1. GaCo2Sc3 (P4/mmm, No. 123), -1.2% uniaxial strain parallel to [001]: optB86b-vdW magnetization M 0.12 Bohr magnetons per atom
2. Pt4Mo (I4/m, No. 87), under biaxial strain of -1% in the (001) plane: mBEEF theoretical band gap 0.00 eV
3. LaFe2SiP (I4mm): r²SCAN calculated density 6.488 g/cm³, average nearest-neighbor distance 2.400 angstrom, cell parameter a 3.931 angstrom, lattice parameter c 10.26 angstrom, average La-site bond length (18 nearest neighbors) 3.246 angstrom
4. Cu9Pd2Li (P-3m1, No. 164): HSE N(E) within ~0.4 eV of E_F 0.218 states/eV per atom
5. RuWV4 (Cmmm, No. 65): r2SCAN+D3(BJ) atomic volume 13.4 Å3/atom
6. ordered Sn0.25Si0.75 (P-4m2, No. 115), P = 0.5 GPa: HSE12 theoretical minimum direct energy gap 1.241 eV
7. WZnS4 (C2/c, No. 15): HSE theoretical band gap 0.36 eV
8. Al3InN3As (R3m, No. 160), under biaxial strain of +1.5% in the (0001) plane, other dimensions fixed: HSE N(E) within ~0.2 eV of E_F 0.073 states/eV per atom, elastic strain energy 6.055 meV/atom, average in-plane stress (tensile positive) 4.297 GPa
9. TiSrO3 (R3c, No. 161): SCAN0 theoretical minimum direct energy gap 4.635 eV [measured: TiSrO3 (Pm-3m): smallest direct gap = 3.74 eV (photoelectrolysis quantum efficiency)]
10. ordered Sn0.5Ge0.5O2 (I-4m2, No. 119), under biaxial strain of -1% in the (001) plane: rigid-ion Morse (force field) atomic volume 11.6 Å3/atom
11. Bi2Pd8PtNi (C2/m, No. 12), P = 3 GPa: r²SCAN first-shell Ni bond distance (max.) 2.828 angstrom, (V − V_0)/V_0 -1.759 %
12. GaAl2BN4 (I-4), at 2 GPa: r²SCAN theoretical minimum direct energy gap 3.684 eV
13. ZrAgIn (P63/mmc): GGA-PBEsol (remark: without LO-TO splitting) highest Γ-point phonon frequency 206 cm-1
14. ordered Sn0.125Si0.875 (Amm2, No. 38), +1.5% uniaxial strain parallel to [001]: r²SCAN atomic volume 21.9 Å3/atom
15. InFeSc (I4mm, No. 107): BEEF-vdW N(E) within ~0.4 eV of E_F 0.823 states/eV per atom, spin polarization ratio near the Fermi energy -50.44 %, largest single-site spin moment (m_max) 1.671 μB
16. ordered Mg0.5Cd0.5Se0.5S0.5 (Pmm2, No. 25), under biaxial strain of -2.25% in the (001) plane: PET-OMAD-S (machine-learned potential) (remark: without LO-TO splitting) highest Γ-point phonon frequency 269 cm-1
17. ordered MoS1.5Se0.5 (Pm, No. 6): r2SCAN+rVV10 lowest q = 0 optical phonon frequency ν_opt (minus sign if imaginary) 132.9 cm-1
18. ordered Mg1.5Zn0.5SiO4 (Cm, No. 8), +3% uniaxial strain parallel to [001]: HSE first-shell Si bond distance (max.) 1.865 angstrom, mean transverse normal strain -0.715 %
19. 2H-AlCuO2, under biaxial strain of -3.6% in the (11-20) plane: MACE-MPA-0+D3(BJ) (machine-learned potential) atomic volume 9.6 Å3/atom [measured: unstrained AlCuO2 (P63/mmc): volume = 9.99 Å³/atom (diffraction)]
20. CuLaSi (P63/mmc, No. 194): r²SCAN atomic volume 21.5 Å3/atom [measured: volume = 21.41 Å³/atom (diffraction)]
21. SnCuRhHf (F-43m, No. 216): GGA-PBEsol (remark: doubtful) unscreened plasma energy averaged over polarisation directions 1.701 eV, ρ_0λ averaged over transport directions 42.19 10⁻¹⁶ Ω m²
22. NbSiAs (P4/nmm, No. 129): GGA-PBEsol N(E) within ~0.2 eV of E_F 0.197 states/eV per atom
23. CoNi3Nb2 (R-3m, No. 166), P = 10 GPa: r²SCAN N(E) within ~0.2 eV of E_F 1.431 states/eV per atom
24. IrSF (P3m1, No. 156): LMBJ theoretical band gap 2.00 eV
25. CdPd5 (Cmmm, No. 65): r²SCAN calculated density 11.49 g/cm³, average nearest-neighbor distance 2.769 angstrom, cell parameter a 3.895 angstrom, unit-cell parameter b 11.98 angstrom, lattice parameter c 3.992 angstrom, average Cd-site bond length (12 nearest neighbors) 2.810 angstrom
26. Al3ScB8 (P6/mmm, No. 191): SCAN N(E) within ~0.4 eV of E_F 0.160 states/eV per atom
27. ordered Ba0.25Sr0.5Ca0.25Te (P2/m, No. 10): PET-MAD-S 1.6+D3(BJ) (machine-learned potential) G_H 21.98 GPa, isotropic Young's modulus in the Voigt–Reuss–Hill (VRH) scheme 55.04 GPa, ν_VRH 0.252, longitudinal acoustic velocity (polycrystalline average) 3.704 km s⁻¹, transverse sound velocity v_t of the polycrystalline aggregate 2.133 km s⁻¹, Debye temperature Θ_D from the average sound velocity 211.5 K
28. ZrV2N (P4/nmm): GGA-PBEsol bulk modulus B_0 220 GPa
29. ordered Ga0.5Al0.5BN2 (Pm, No. 6): GGA-PBEsol direction-averaged hole mass m_h (harmonic mean) 0.761 mₑ, G_H 173.8 GPa, isotropic Young's modulus in the Voigt–Reuss–Hill (VRH) scheme 427.6 GPa, ν_VRH 0.230, H_V (empirical estimate) 26.25 GPa
30. NiFBr (P21/m, No. 11): r2SCAN+rVV10 cell parameter a 5.603 angstrom, unit-cell parameter b 3.394 angstrom, lattice parameter c 5.996 angstrom, calculated density 4.851 g/cm³, average nearest-neighbor distance 2.157 angstrom, avg. distance from Ni to its 3 NNs 2.061 angstrom
31. ordered Mg0.75Cd0.25O (P3m1, No. 156), using the Mg3ZnO4 cell parameters: r²SCAN theoretical band gap 1.71 eV
32. LaAu2AgAl2 (P-3m1), on the lattice of SrAu2AgAl2: GGA-PBEsol intrinsic resistivity at 300 K 24.4 micro-ohm cm